[r2SCAN] strontium iron vanadium oxide (Sr5Fe2V3O14) [P-3m1]: largest spin moment on one atom = 3.630 μB
[PBE] CsCl-type MnPd: largest spin moment on one atom = 3.788 μB [experimental value: MnPd (P4/mmm): ordered moment = 4.4 μB (for Mn, neutron diffraction)]
[B3LYP] K4MoCO6 [C2]: largest spin moment on one atom = 0.885 μB
[r2SCAN] iron rhenium oxide (Fe2ReO6) [P42/mnm]: largest spin moment on one atom = 4.030 μB
[LDA] LiMoP2O8 [P21/c]: largest spin moment on one atom = 0.766 μB
[PBE+U] barium iron molybdenum oxide (Ba3Fe2MoO9) [P63/mmc]: largest spin moment on one atom = 4.230 μB
[PBE] magnesium cobalt titanium oxide (MgCoTi2O6) [R3], same cell size and shape as MgMnTi2O6 (remark: doubtful): largest spin moment on one atom = 2.547 μB
[PBEsol] ilmenite-type MnGeO3 [R-3], biaxial ε∥ = +1.6%, (0001) plane: largest spin moment on one atom = 4.392 μB, energy relative to the unstrained cell = 5.613 meV/atom, mean in-plane stress, positive in tension = 5.625 GPa [experimental value: unstrained MnGeO3 (R-3): ordered moment = 4.6 μB (for Mn, 4.2 K, time-of-flight neutron powder diffraction)]
[SCAN] NaFeO2 [C2/m], +1% biaxial strain in the (100) plane: largest spin moment on one atom = 4.090 μB [experimental value: unstrained NaFeO2 (β, Pna21): ordered moment = 4.2 μB (for Fe, 290 K)]
[MS2] nickel chloride (NiCl2) [P-3m1]: largest spin moment on one atom = 1.593 μB [experimental value: NiCl2 (CdCl2 type, R-3m): ordered moment = 2.11 μB (for Ni)]
[HSE06] FeTe [Fm-3m] (remark: not the ground state): largest spin moment on one atom = 3.463 μB [experimental value: FeTe (P4/nmm): ordered moment = 2 μB (for Fe, approximate value, slight excess Fe, neutron diffraction)]
[PBE+U] TlCrMo2O8 [P-3m1]: largest spin moment on one atom = 2.870 μB
[PBE] G-phase Nb6Ni16Si7: largest spin moment on one atom = 0.000 μB
[PBE] Y3Fe13Si2 [P6/mmm]: largest spin moment on one atom = 2.250 μB
[PBE0] CdV2P4O14 [P-1]: largest spin moment on one atom = 1.881 μB
[PBE+U] TiMnO3F2 [P21/m]: largest spin moment on one atom = 3.710 μB
[optB86b-vdW+U] lithium manganese cobalt oxide (Li4MnCo3O8) [P2/m] (remark: doubtful: the run may have ended in a false, metastable or unconverged electronic or spin state): largest spin moment on one atom = 3.178 μB
[PBE+U] barium iron titanium oxide (BaFe2TiO6) [R-3c]: largest spin moment on one atom = 4.250 μB
[PBE+U] BaMnAsBi [I-4m2], same cell size and shape as BaMnSbBi: largest spin moment on one atom = 4.417 μB
[SCAN] CoZnO2 [R-3m], started as R-3m: largest spin moment on one atom = 2.659 μB
[rVV10+U] CdMnAsCl [P3m1], same cell size and shape as CdZnAsCl: largest spin moment on one atom = 4.572 μB
[HSEsol] calcium vanadium oxide (Ca3VO4) [Pm-3m]: largest spin moment on one atom = 2.346 μB
[WC] niobium vanadium oxide (NbV3O8) [C2/m]: largest spin moment on one atom = 1.150 μB
[r2SCAN] sodium lithium manganese oxide (Na11Li3Mn2O9) [P3]: largest spin moment on one atom = 4.410 μB
[PBE+U] In2Cr4O9 [Pbam]: largest spin moment on one atom = 2.940 μB
[PBEsol] tetragonal EuVO4 [I41/amd]: largest spin moment on one atom = 5.986 μB
[HSE06] GeFe2O4 [Fd-3m], at 12 GPa: largest spin moment on one atom = 3.455 μB [experimental value: GeFe2O4 (Fd-3m): ordered moment = 4.05 μB (for Fe, the largest amplitude of a modulated moment, at 1.8 K, by neutron diffraction, on a powder)]
[PBEsol+U] chromium fluoride (CrF3) [R-3c]: largest spin moment on one atom = 2.419 μB [experimental value: ordered moment = 3 μB (for Cr, 4.2 K)]
[PBEsol] Rh-Cu compound RhCu [P63/mmc] (remark: doubtful): largest spin moment on one atom = 0.000 μB
[r2SCAN] SrNiSe2O6 [C2/c]: largest spin moment on one atom = 1.650 μB
[HSE06+D3(BJ)] hexagonal Gd2O3: largest spin moment on one atom = 6.843 μB
[PBE] Nb-V-Co-Ni compound Nb2VCo6Ni3 [P63mc]: largest spin moment on one atom = 1.490 μB